crystal & symmetry & system & functional & remark & result & experimental value \\
\hline
LiCaAs & P4/nmm & - & PBEsol+SOC & - & computed lowest direct bandgap 1.109 eV & - \\
CoNi3Cu2Sn2 & Fmmm & - & PBEsol & - & isotropic aggregate VP 5.335 km s⁻¹; polycrystalline transverse sound velocity 2.785 km s⁻¹; elastic-constant Debye temperature TD 397.3 K & - \\
Sc2NbVO7 & Cm & - & r2SCAN & - & atomic volume 13.5 Å3/atom & - \\
Sr4PbTe4Se & Cm & - & r2SCAN & - & average distance d_avg from Se to the 6 nearest atoms 3.222 Å; average distance d_avg from Te to the 6 nearest atoms 3.320 Å & - \\
CaSn2 & Cmcm & - & MS0 & - & atomic volume 27.4 Å3/atom & - \\
Ag₂Al₂SSe₃ & C2, No. 5 & - & PET-OMAD-S (machine-learned potential) & - & atomic volume 23.1 Å3/atom & - \\
Pt2PdZn4 & I4/mmm & - & HSE06 & - & formation energy per atom -0.63 eV/atom & - \\
rhombohedral antimony tritelluride & - & - & MACE-MPA-0+D3(BJ) (machine-learned potential) & - & atomic volume 31.5 Å3/atom & volume = 31.97 Å³/atom (302 K, diffraction) \\
CaNiC₂ & Amm2, No. 38 & - & LDA & - & polycrystalline transverse sound velocity 4.448 km s⁻¹; elastic-constant Debye temperature TD 644.5 K & - \\
LaAuOS & Cmme & - & r2SCAN & - & atomic volume 19.5 Å3/atom & - \\
CuIn₂ & Fm-3m, No. 225 & - & LDA & - & average DOS within approximately ±0.2 eV of the Fermi level 0.322 states/eV per atom; average Fermi velocity 12.95 10⁵ m/s & - \\
In₃NAs₂ & P3m1, No. 156 & (10-10) plane strained biaxially by -1% & MS0 & - & average DOS within approximately ±0.2 eV of the Fermi level 0.105 states/eV per atom; energy difference ΔE with respect to the unstrained lattice 1.910 meV/atom; half-trace of the in-plane stress tensor (compression negative) -1.130 GPa & - \\
Ag₄SnSb & P4mm, No. 99 & - & PBEsol & - & formation energy per atom 0.01 eV/atom & - \\
anti-K2NiF4-type Ca₄Sb₂O & - & - & LC-ωPBE & - & computed lowest direct bandgap 6.191 eV & - \\
CaAgO₂ & P4/mmm, No. 123 & - & r2SCAN & - & atomic volume 13.4 Å3/atom & - \\
CsKMg₂Sb₂ & P4mm, No. 99 & - & r2SCAN & - & electron effective mass 0.30 m_0 & - \\
In₃AsS₂ & Immm, No. 71 & lattice parameters set to Sc₃AsS₂ values & MS-PBEl & - & average DOS within approximately ±0.2 eV of the Fermi level 0.248 states/eV per atom & - \\
LiCuGa2Se3S & Cm & - & DD-r2SCANH & - & computed electronic band gap 1.95 eV & - \\
Ba₃SrSi₂S₈ & C2, No. 5 & - & PET-OMat-S (machine-learned potential) & without LO-TO splitting & maximum zone-center phonon frequency (no LO-TO splitting) 508 cm^-1 & - \\
BiInSb₂S₆ & R3m, No. 160 & - & r2SCAN+D3(BJ) & - & atomic volume 24.2 Å3/atom & - \\
HfGe₂N₄ & I-42d, No. 122 & - & PBEsol & doubtful: the cell and its end members may not have kept one structure & mixing energy relative to Hf₃N₄ and Ge₃N₄ in the I-43d structure 95.18 meV/atom & - \\
BaWF6 & Fm-3m & -1% uniaxial strain along [001] & optB88-vdW & doubtful: the average over energy may be far from the value at the Fermi level itself, and can even change the other way & average DOS within approximately ±0.2 eV of the Fermi level 1.937 states/eV per atom & - \\
Y2CuPt & Fm-3m & - & PET-OMAD-S (machine-learned potential) & - & formation energy per atom -0.75 eV/atom & - \\
RaPdCl6 & R-3m & - & optB86b-vdW & - & atomic volume 25.6 Å3/atom & - \\
TlSbF₄ & C2, No. 5 & - & r2SCAN & - & calculated density 5.712 g/cm³; avg. NN distance rNN 2.115 Å; cell parameter a 7.782 Å; unit-cell parameter b 4.869 Å; c 6.377 Å; conventional unit cell angle β 104.6 ° & - \\
CsBrF & I4/mmm, No. 139 & - & HSE06 & - & computed lowest direct bandgap 4.097 eV & - \\
4H-silicon carbide & - & ε_biax = +3% in the (10-10) plane, all other strains zero & r2SCAN & - & energy difference ΔE with respect to the unstrained lattice 32.56 meV/atom; half-trace of the in-plane stress tensor (compression negative) 15.91 GPa & - \\
RbBiTe₂ & R-3m, No. 166 & - & PET-OMat-S (machine-learned potential) & doubtful & isotropic average of the lattice thermal conductivity tensor at room temperature 1.154 W/mK; lattice thermal conductivity perpendicular to the c axis at room temperature 1.284 W/mK; lattice thermal conductivity parallel to c (300 K) 0.893 W/mK; Tr(κL)/3 at room temperature with zero isotopic mass variance 1.158 W/mK & - \\
ScAlN₂ & R3m, No. 160 & - & GLLB-SC & doubtful & electron effective mass 1.64 m_0 & - \\
Cu₃Sn₄ & C2/m, No. 12 & - & PBEsol & - & calculated density 8.016 g/cm³; avg. NN distance rNN 2.598 Å; cell parameter a 7.364 Å; unit-cell parameter b 4.291 Å; c 9.061 Å; conventional unit cell angle β 105.6 ° & - \\
InGa₂N₃ & I-4m2, No. 119 & under uniaxial strain of +1.5% in the [001] direction & DD-RSH-CAM & doubtful: the k-mesh, or the interpolation on it, may be too coarse & computed lowest direct bandgap 1.749 eV & - \\
TaNb7 & P4/mmm & on the lattice of TaW7 & r2SCAN & without LO-TO splitting & maximum zone-center phonon frequency (no LO-TO splitting) 255 cm^-1 & - \\